| Crystal | Space group | System | Functional | Remark | Result | experiment |
|---|---|---|---|---|---|---|
| HfTa3C4 | Pm-3m, No. 221 | - | r2SCAN | - | length of lattice vector a 4.503 Å | - |
| sodium lutetium sulfide | R-3m, No. 166 | - | LDA | - | length of lattice vector a 3.807 Å; c-axis length 19.40 Å; D_calc 5.364 g cm⁻³; average nearest-neighbor distance ⟨dNN⟩ 2.686 Å; shortest interatomic distance 2.642 Å | a = 3.891 Å (X-ray diffraction) |
| CoNiGeSi | Pmn21, No. 31 | gallium replacing cobalt, 12.5% Ga-doped | PBEsol | - | length of lattice vector a 3.226 Å; lattice parameter b 5.340 Å; c-axis length 5.796 Å; avg. dopant–NN distance (10 neighbors) 2.603 Å; atomic volume change ΔΩ/Ω0 2.124 % | - |
| ordered Hg0.5Zn0.5Se0.5Te0.5 | P3m1, No. 156 | - | PBEsol | - | length of lattice vector a 4.302 Å; c-axis length 7.056 Å; D_calc 6.938 g cm⁻³; average nearest-neighbor distance ⟨dNN⟩ 2.543 Å; shortest interatomic distance 2.438 Å | - |
| ordered ZnS0.5Se0.5 | R3m, No. 160 | - | PBEsol | - | length of lattice vector a 3.883 Å; c-axis length 19.04 Å; D_calc 4.845 g cm⁻³; average nearest-neighbor distance ⟨dNN⟩ 2.348 Å; shortest interatomic distance 2.315 Å | - |
| Cu5Al | P2/m, No. 10 | - | PBE | - | length of lattice vector a 4.406 Å; lattice parameter b 2.669 Å; c-axis length 6.310 Å; D_calc 7.718 g cm⁻³; average nearest-neighbor distance ⟨dNN⟩ 2.564 Å; angle between the a and c axes of the conventional cell 92.06 degrees | - |
| tetragonal WSi2 | I4/mmm | Ga substituting for Si, under -0.5% of biaxial strain in the (001) plane, 10% Ga | PBEsol | - | length of lattice vector a 3.188 Å; c-axis length 7.913 Å; avg. dopant–NN distance (10 neighbors) 2.637 Å; atomic volume change ΔΩ/Ω0 0.991 % | - |
| ordered Hf0.125Zr0.875N | I4/mmm, No. 139 | tin replacing zirconium (site 3 of 3), 7.14% Sn-doped | PBE | - | length of lattice vector a 4.615 Å; c-axis length 18.44 Å; avg. dopant–NN distance (6 neighbors) 2.357 Å; atomic volume change ΔΩ/Ω0 1.631 % | - |
| Fe2PtNi | P4/mmm, No. 123 | - | PBEsol | - | length of lattice vector a 3.636 Å; c-axis length 3.674 Å | - |
| gallium phosphide | R-3m, No. 166 | - | PBE | - | length of lattice vector a 3.883 Å; c-axis length 19.30 Å; D_calc 3.982 g cm⁻³; average nearest-neighbor distance ⟨dNN⟩ 2.310 Å; shortest interatomic distance 2.216 Å | GaP (zincblende, F-43m): density = 4138 kg/m³ (298 K) |
| rocksalt tin telluride | Fm-3m, No. 225 | germanium replacing tin, sublattice concentration 1/16 | r2SCAN | doubtful: the cells may differ in a second way, such as a distortion that only some of them made, so their differences needn't come from the stated change | length of lattice vector a 6.393 Å; avg. dopant–NN distance (6 neighbors) 3.152 Å; atomic volume change ΔΩ/Ω0 1.017 % | - |
| TaV2 | I41/amd | Hf substituting for V, under -1.5% of biaxial strain in the (001) plane, 6.25% Hf | PBEsol | - | length of lattice vector a 4.908 Å; c-axis length 7.326 Å; avg. dopant–NN distance (6 neighbors) 2.594 Å; atomic volume change ΔΩ/Ω0 1.497 % | - |